When Ge3Sn3N8 (space group P-6) is calculated with PET-OMat-S (machine-learned potential), the volume is 15 A^3/atom.
When unstrained SiC (P3m1) is measured, the volume is 10.34 Å³/atom (diffraction). When 39R-silicon carbide (space group R3m) (+3% biaxial strain in the (0001) plane) is calculated with PET-OMAD-S (machine-learned potential), the volume is 11 A^3/atom.
When NaZn2 (space group Fd-3m) (at 2.5 GPa) is calculated with optB88-vdW, the volume is 17 A^3/atom.
When HfZrN (space group Pm) is calculated with PET-OMat-S (machine-learned potential), the volume is 16 A^3/atom.
When Li4Mg2PbSn (space group R-3m) (-1.5% uniaxial strain along [0001]) is calculated with DFT-PBE, the volume is 19 A^3/atom.
When Na2TaNbO6 (space group P4/m) is calculated with PET-OMAD-S (machine-learned potential), the volume is 12 A^3/atom.
We ran PBE+D3(BJ) on W3MoS7Se (space group P3m1) and found that its volume is 18 A^3/atom.
When Ru2Ir5Co5 (space group P3m1) (+1% biaxial strain in the (10-10) plane) is calculated with DFT-PBEsol, the volume is 13 A^3/atom.
When HfTiSi2 (space group Pmn2_1) (+2% uniaxial strain along [100]) is calculated with DFT-PBEsol, the volume is 16 A^3/atom.
When Zr2TaNbSi4 (space group P2/m) (+2% biaxial strain in the (100) plane) is calculated with DFT (r2SCAN), the volume is 18 A^3/atom.
We ran DFT-PBEsol on Hf2Ag (space group I4/mmm) and found that its volume is 20 A^3/atom.
We ran DFT-PBE on Cr2CN (space group P-6m2) (-1.5% uniaxial strain along [0001]) and found that its volume is 8 A^3/atom.
We ran SevenNet-0 (machine-learned potential) on TiNbRu2 (space group Fm-3m) (at 5 GPa) and found that its volume is 15 A^3/atom.
When TiGeSi2O8 (space group Immm) (+2% biaxial strain in the (100) plane) is calculated with DFT-PBEsol, the volume is 9 A^3/atom.
When Si2GeO6 (space group C222) (+1.5% biaxial strain in the (001) plane) is calculated with SevenNet-l3i5 (machine-learned potential), the volume is 15 A^3/atom.
We ran SevenNet-l3i5 (machine-learned potential) on Sc2YN3 (space group P-3m1) and found that its volume is 13 A^3/atom.